We ran r2SCAN on BiScO4 in P2/c and found that its average volume per atom is 13 Å^3/atom.
We ran HSE06+D3 on KLaTe2 in R-3m and found that its average volume per atom is 36 Å^3/atom. As measured, it has a volume of 38.36 Å³/atom (diffraction).
We ran r2SCAN on Cu2ZnGeTeS3 in Cm and found that its average volume per atom is 20 Å^3/atom.
We ran r2SCAN on NiIrSi in F-43m and found that its average volume per atom is 13 Å^3/atom.